PET-OMat-S (machine-learned potential) predicts that monoclinic C2MgN2Se2 in P21/c (remark: doubtful: it includes the strain energy of another functional's geometry) has a formation energy of -0.1 eV per atom.

DFT-LDA gives Co2PtMn in Pmmm (remark: not the ground state; doubtful) a formation energy of 0.0 eV per atom.

PET-OMat-S (machine-learned potential) gives tetragonal ordered TaIr6Al0.5Ga0.5 in I4/mmm a formation energy of -0.5 eV per atom.

GGA-PBEsol predicts that hexagonal Y3Rh2ZnIn3 in P-62m has a formation energy of -0.7 eV per atom.

MS1 predicts that tetragonal Sc3IrZn2 in I4/mmm (I4/mmm-ordered, unlike-pair fraction 56%) (remark: doubtful: it includes the strain energy of another functional's geometry) has a formation energy of -0.6 eV per atom.

When CrN (Fm-3m) is measured, the formation enthalpy is -117 kJ/mol (298 K, Kubaschewski thermochemical tables). DFT-LDA gives hexagonal CrN in P63mc (remark: doubtful: it includes the strain energy of another functional's geometry) a formation energy of -0.9 eV per atom.

MACE-MPA-0 (machine-learned potential) gives tetragonal Ti2MoPt in P4/mmm a formation energy of -0.6 eV per atom.

r2SCAN+D3(BJ) predicts that triclinic C7H8O2Se in P-1 has a formation energy of -0.2 eV per atom.

r2SCAN meta-GGA predicts that orthorhombic SrPb2Te3 in Immm has a formation energy of -1.0 eV per atom.

SG4 predicts that rhombohedral Hg3Be2Te5 in R-3m (remark: doubtful: it includes the strain energy of another functional's geometry) has a formation energy of 0.0 eV per atom.

r2SCAN meta-GGA gives hexagonal MnOs6Ga in P-6m2 a formation energy of 0.2 eV per atom.

r2SCAN meta-GGA predicts that orthorhombic CuNi2AuIn2 in Cmmm has a formation energy of 0.0 eV per atom.

GGA-PBEsol gives orthorhombic Ru5RhCo10 in C222 a formation energy of 0.1 eV per atom.

r2SCAN meta-GGA gives monoclinic Sr2ScInTe4 in P2/m a formation energy of -1.4 eV per atom.

GGA-PBEsol predicts that cubic Pb2FeWO6 in Fm-3m has a formation energy of -1.6 eV per atom.

MS2 predicts that monoclinic ScHOSe in P21/m has a formation energy of -1.9 eV per atom.

DFT-LDA gives monoclinic MoZr5N5 in C2/m (remark: doubtful: it includes the strain energy of another functional's geometry) a formation energy of -1.9 eV per atom.

GGA-PBEsol gives tetragonal SnMoS4 in I41md a formation energy of -0.4 eV per atom.

GGA-PBEsol predicts that orthorhombic Mo2CoB2 in Immm has a formation energy of -0.6 eV per atom.

GGA-PBEsol gives orthorhombic InCuSnS3 in Ama2 a formation energy of -0.4 eV per atom.

GGA-PBEsol gives orthorhombic Ag2Ge4O9 in Pca21 a formation energy of -1.3 eV per atom.

HSE06 hybrid DFT predicts that rhombohedral Ti3Co3Al2 in R32 has a formation energy of -0.2 eV per atom.

GGA-PBEsol gives Cr3Ir in Pm-3n a formation energy of -0.1 eV per atom.

GGA-PBEsol predicts that monoclinic Li4LuSc3Te8 in C2/m has a formation energy of -1.2 eV per atom.

AM05 predicts that tetragonal Co3CuAl4 in P4/mmm (remark: doubtful: it includes the strain energy of another functional's geometry) has a formation energy of -0.5 eV per atom.

DFT-LDA predicts that tetragonal Mg4RuAu3 in P4/mmm (remark: doubtful: it includes the strain energy of another functional's geometry) has a formation energy of -0.4 eV per atom.

r2SCAN meta-GGA predicts that hexagonal U2Ru3Al in P63/mmc has a formation energy of -0.4 eV per atom.

HSE06 hybrid DFT predicts that cubic Mo3Rh in Pm-3n (remark: doubtful: it includes the strain energy of another functional's geometry) has a formation energy of 0.0 eV per atom.

r2SCAN meta-GGA predicts that Ir3Rh3Al2 in Pmmm has a formation energy of -0.4 eV per atom.

HSE06+D3(BJ) gives monoclinic SnZr2Se3Te2S in Cm (remark: doubtful: it includes the strain energy of another functional's geometry) a formation energy of -1.0 eV per atom.

SevenNet-0 (machine-learned potential) predicts that Mn2CrSiS6 in R3 has a formation energy of -0.5 eV per atom.

GAM predicts that orthorhombic CoPdZrSi2 in F222 (F222 site ordering) (remark: doubtful: it includes the strain energy of another functional's geometry) has a formation energy of -0.8 eV per atom.